Mg6SiGe2 (space group Immm) | PBE | volume: 22 Å³ per atom
WMoS4, sheet | PBE | ionization potential: 5.8 eV
HfZr (space group P-6m2) | PBE (remark: doubtful: it includes the strain energy of another functional's geometry) | energy of formation: 0.0 eV per atom
ordered Ga0.5Al0.5As (space group R3m), beryllium dopant on an aluminum site (site 2 of 2), substituted fraction x = 1/8 | MACE-MPA-0 (machine-learned potential) | substitution energy: 0.8 eV
ReW2S5Se, freestanding sheet | LDA (remark: doubtful: it includes the strain energy of another functional's geometry) | energy of formation: -0.7 eV per atom
wolframite nickel tungstate, (001) facet, 4.9 Å thick film | r²SCAN | net moment: 0.3 μB per atom
ordered Na0.75Li0.25I (space group P-43m), neutral copper in an interstitial position, supercell of 32 atoms | PBE | largest shift of a host atom: 0.138 Å
BiIn2 (space group P63/mmc), (11-20) facet, 11.0 Å thick film | LDA (remark: doubtful: it includes the strain energy of another functional's geometry) | surface energy: 0.5 J/m²
wurtzite cadmium telluride, (10-10) facet, 15.9 Å thick film | PW91 | electron affinity: 4.2 eV [lab value: CdTe (F-43m): electron affinity 4.28 eV]
Ge5Si7 (space group P3m1) | PBEsol | lattice constant a: 3.898 Å | lattice constant c: 19.33 Å
VTaC (space group P3m1), (11-20) facet, 6.1 Å thick film | MACE-MPA-0 (machine-learned potential) | surface energy: 3.0 J/m²
ordered MgGe0.5Si0.5N2 (space group P21), neutral magnesium vacancy (site 2 of 2), supercell of 32 atoms | PBEsol | mean outward shift of the defect site's first shell of neighbours: 0.152 Å | largest shift of a host atom: 0.229 Å